[r²SCAN] K3Mn4Co4As7 in P4/mmm: volume = 20.4 Å³ per atom
[HSE06+D3] BiSeI in R3m: formation energy = -0.44 eV per atom [experimental value: BiSeI (Pnma): formation enthalpy = -0.3548 eV/atom (powder, 298 K, EMF of concentration cells)]
[r2SCAN+rVV10] rhombohedral Mg2CdF6 in R-3, no. 148: bulk modulus = 34 GPa
[r2SCAN+U] monoclinic CaCrSiO5 in C2/c, no. 15 (remark: the magnetic order is undecided): largest atomic moment = 1.74 μB, magnetisation = 0.26 T, lead of parallel spins over the best other order = 0.0 meV per magnetic atom
[r2SCAN+rVV10] trigonal PbCu2S2 in P-3m1, no. 164: net magnetic moment = 0.00 μB per atom
[r²SCAN] rhombohedral LiNiFe4O8 in R3m, no. 160: volume = 10.2 Å³ per atom
[r2SCAN+rVV10] BaUO3Br in I4mm: density = 6.56 g/cm³, energy above competing phases = 188 meV/atom, cohesive energy = 6.17 eV/atom
[r²SCAN] hexagonal TiZn2 in P6/mmm, no. 191: density = 6.62 g/cm³, energy above competing phases = 54 meV/atom, cohesive energy = 2.77 eV/atom, states at Fermi level = 0.60 per eV per atom
[r²SCAN] tetragonal Pd2BeZn in P4/mmm, no. 123: density = 9.49 g/cm³, cohesive energy = 3.94 eV/atom, states at Fermi level = 0.198 per eV per atom
[r2SCAN+U] Ni8O9 in P-1 (remark: the magnetic order is undecided): net magnetic moment = 0.35 μB per atom
[PBEsol, harmonic] rhombohedral LiErSe2 in R-3m, no. 166: lowest optical phonon at Γ (negative if imaginary) by PBEsol = 118 cm⁻¹, highest phonon at Γ without the LO shift by PBEsol = 255 cm⁻¹, lowest phonon among the waves that double the cell (negative if imaginary) by PBEsol = 33 cm⁻¹, most imaginary phonon (negative, or 0 if there is none) by PBEsol = 0 cm⁻¹, top of the phonon spectrum by PBEsol = 319 cm⁻¹, mean phonon frequency by PBEsol = 144 cm⁻¹
[r²SCAN] trigonal NiPd2H in P-3m1, no. 164: theoretical band gap = 0.00 eV
[GGA-PBE] tetragonal KNdTe4 in P4/nbm, no. 125: formation energy = -0.96 eV per atom
[the learned potential PET-MAD, at its own relaxed structure and not DFT's] monoclinic AgSe2O5 in P21, no. 4: volume in a learned potential, at its own relaxed structure = 17.19 Å³ per atom, formation energy in a learned potential, at its own relaxed structures = -0.538 eV per atom, energy above rivals in a learned potential, at its own relaxed structures = 92 meV per atom
[r2SCAN+rVV10] SrBr2 in Pnma: volume = 37.2 Å³ per atom [experimental value: volume = 37.65 Å³/atom (diffraction)]
[r2SCAN+rVV10] tetragonal ScHfTaO6 in P42nm, no. 102: shear modulus = 105 GPa, Young's modulus = 272 GPa
[HSE06] CsLiTe in Cmce: theoretical band gap = 3.04 eV
[r²SCAN] YNi4Mn3O12 in Im-3: volume = 9.4 Å³ per atom
[r2SCAN+rVV10] monoclinic thallium metaborate in P21, no. 4: density = 6.32 g/cm³, energy above competing phases = 52 meV/atom, cohesive energy = 5.52 eV/atom
[r2SCAN+D4] triclinic As4OS3·H2O in P1, no. 1: formation energy = -0.53 eV per atom
[r²SCAN] IrF3 in R-3c: density = 8.56 g/cm³, energy above competing phases = -52 meV/atom, cohesive energy = 3.97 eV/atom
[r2SCAN+rVV10] tetragonal Cs2MgSnPo4 in I-42m, no. 121: net magnetic moment = 0.00 μB per atom
[a learned potential] cubic Fe2VAl in Fm-3m, no. 225, pair: Al V: cost of the cheapest exchange of two atoms by a learned potential, in cells that it relaxed and DFT didn't = 0.81 eV, height of the lowest other order in the smallest cells, or in any if it lies clearly below the crystal, by a learned potential, in cells that it relaxed and DFT didn't = 30 meV per atom
[GGA-PBE] hexagonal MgTaB4 in P6/mmm, no. 191: density = 7.28 g/cm³, cohesive energy = 6.23 eV/atom, states at Fermi level = 0.29 per eV per atom
[r2SCAN+U] tetragonal NiMnWO6 in P42nm, no. 102: largest atomic moment = 2.59 μB, magnetisation = 0.00 T, lead of parallel spins over the best other order = -20.4 meV per magnetic atom
[r²SCAN] hexagonal AlB4O6N in P63mc, no. 186: volume = 7.5 Å³ per atom
[r²SCAN] NaZnGa in Imma: formation energy = -0.10 eV per atom
[r²SCAN] LiTaPd2 in C2/m: shear modulus = 41 GPa, Young's modulus = 105 GPa
[r2SCAN+U+rVV10] Mn2MoBr7 in P2/c: theoretical band gap = 3.13 eV
[GGA-PBE] orthorhombic Ac2O2(CN2) in Cmce, no. 64: formation energy = -2.05 eV per atom
[r2SCAN+rVV10] monoclinic Cs2RbP7 in Cm, no. 8: theoretical band gap = 2.31 eV
[r2SCAN+U] trigonal K2AuCrF6 in P-3m1, no. 164 (remark: the magnetic order is undecided): largest atomic moment = 2.39 μB, magnetisation = 0.20 T, lead of parallel spins over the best other order = 0.0 meV per magnetic atom